Computed values

Within DFT (PBE), Pb substituting for Al in V3Al [Pm-3n] (1 in 8) is found to have an energy of substitution of 1.30 eV.
Ruddlesden-Popper Ba2PbO4 [I4/mmm] was studied in DFT (PBEsol), where its lattice constant a equals 4.323 angstrom and its lattice parameter c equals 13.26 angstrom. Experimentally, it has a = 4.296, c = 13.229 Å (diffraction).
Within r2SCAN meta-GGA, Hf5ZrTiN7 [Cm] is found to have a lattice constant a of 5.512 angstrom, a b of 3.183 angstrom and a lattice parameter c of 18.25 angstrom.
Within SevenNet-0 (machine-learned potential), VSn3O8 [Immm] is found to have a cell volume per atom of 12.0 A^3/atom.
O substituting for N (next to 3 Hf and 3 Ti) in HfTiVN3 [P3m1] (16.7% O) was studied in r2SCAN meta-GGA, where its lattice constant a equals 3.079 angstrom, its lattice parameter c equals 7.354 angstrom, its average bond length at the dopant site (6 nearest neighbors) equals 2.301 angstrom and its relative change in volume per atom equals 1.065 %.
Within PET-MAD-S 1.6 (machine-learned potential), β-Ge3N4 is found to have a cell volume per atom of 12.3 A^3/atom.
Within DFT (PBEsol), a (10-10)-cut slab of InAg3 (approximately 8 Å thick, with Au on the outermost In sites) (remark: doubtful) is found to have a DOS near EF (about ±0.2 eV) of 0.321 states/eV per atom.
Within r2SCAN meta-GGA, the (111) surface of Cs2GeI6 [Fm-3m] (19.6 Å film) (remark: doubtful: it includes the strain energy of another functional's geometry) is found to have a specific surface energy of 0.07 J/m2.
Ni4LuP2 [P4_2/mnm] was studied in DFT (PBE), where its calculated band gap equals 0.00 eV. When it is measured, the band gap is 0 eV (a metal, no gap).
K2Be2AsP [P-6m2] was studied in DFT (PBEsol), where its lattice constant a equals 3.792 angstrom and its lattice parameter c equals 10.22 angstrom.
Within DFT (PBEsol), a neutral vacancy on the Mo sublattice (V_Mo) (next to 2 S, 2 Se and 2 Te) in a sheet of Mo3SSe3Te2 (vs. pure elements, 27 atoms/cell) is found to have a ΔEf of 5.02 eV.
Within DFT (PBEsol), Nb3As [Pm-3n] is found to have an E_f of -0.42 eV per atom.
Within PET-MAD-S 1.6 (machine-learned potential), the (010) surface plane of BiSb [P2_1/m] (11.2-Å-thick slab) is found to have a specific surface energy of 0.55 J/m2.
Within DFT-LDA, the (010) surface plane of NbTaP2 [Cm] (8.3-Å-thick slab) (remark: doubtful: it includes the strain energy of another functional's geometry) is found to have a specific surface energy of 3.20 J/m2.
Within DFT (PBE), InAl3Sc2N6 [P1] is found to have a cell volume per atom of 12.7 A^3/atom.
Within r2SCAN meta-GGA, Mo2WNbS8 [Pmm2] (remark: doubtful) is found to have a DOS near EF (about ±0.4 eV) of 0.226 states/eV per atom.
Within DFT (PBEsol), the (001) surface plane of VCr2As2I2 [C2/m] (12.2-Å-thick slab) is found to have a DOS near EF (about ±0.2 eV) of 0.454 states/eV per atom, a degree of spin polarisation around EF of 52.62 % and a highest spin magnetic moment among all atomic sites of 2.949 Bohr magnetons.
Within DFT (PBEsol), the (001) surface plane of MgSiO3 [C2/m] (22.1-Å-thick slab) is found to have an ionization potential of 6.08 eV.
Within PET-MAD-S 1.6 (machine-learned potential), a neutral vacancy on the Hf sublattice (V_Hf) (next to 4 N) in Hf4CN2 [Cmme] (vs. pure elements, 28 atoms/cell) is found to have a ΔEf of 3.08 eV.
Ta2O5 [Cmmm] was studied in GLLB-SC, where its calculated band gap equals 4.46 eV. In the lab, Ta2O5 (phase not stated) shows a band gap of 3.9 eV.
Within r2SCAN meta-GGA, the (110) surface plane of Al2CuCo [P4/mmm] (4.0-Å-thick slab) (remark: doubtful) is found to have a WF of 4.69 eV.
Al at the Ge position (Al_Ge) in GeSi3 [R3m] (substitution level 1/7) was studied in DFT (PBEsol) (remark: doubtful: the k-points may have missed a band edge, or a crossing of bands), where its calculated largest gap near EF equals 0.403 eV and its calculated energy gap between occupied and unoccupied states equals 0.000 eV.
The (100) surface plane of ZnPdMg4 [C2/m] (5.0-Å-thick slab) was studied in PET-OMat-S (machine-learned potential), where its specific surface energy equals 0.64 J/m2.
Within PET-OMat-S (machine-learned potential), CdZn3S2Se2 [Fmm2] is found to have an E_f of -0.72 eV per atom.
Within DFT (PBEsol), the (100) surface plane of Cu5In3O4 [P2] (9.0-Å-thick slab) is found to have a DOS near EF (about ±0.2 eV) of 0.075 states/eV per atom.
Within DFT (PBE), neutral antisite Ca on the Ni sublattice (Ca_Ni) in C15 Ni2Ca [Fd-3m] (simulation box of 24 atoms) is found to have a DOS near EF (about ±0.4 eV) of 0.712 states/eV per atom.
Within DFT (PBE), the (11-20) surface plane of SnCdPAs [R3m] (6.4-Å-thick slab) is found to have a calculated band gap of 0.00 eV.
The (0001) surface of LaAu3 [P63/mmc] (7.1 Å film) was studied in DFT (PBEsol), where its specific surface energy equals 1.08 J/m2.
Within DFT (PBEsol), RhSb2Se8 [P-1] (remark: doubtful: the cell and its end members may not have kept one structure) is found to have an enthalpy of mixing ΔH_mix from the R-3 end members Rh3Se8 and Sb3Se8 of 21.86 meV atom⁻¹.
Within PBE+D3(BJ), a sheet of Zn2GeP2Cl2 [C2] (1 layer) (remark: doubtful) is found to have an ionization potential of 4.91 eV.
Zn3MgS3Te [Amm2] was studied in DFT-LDA, where its cell volume per atom equals 21.7 A^3/atom.
Be5Hf [P6/mmm] was studied in PET-OMAD-S (machine-learned potential), where its cell volume per atom equals 10.1 A^3/atom.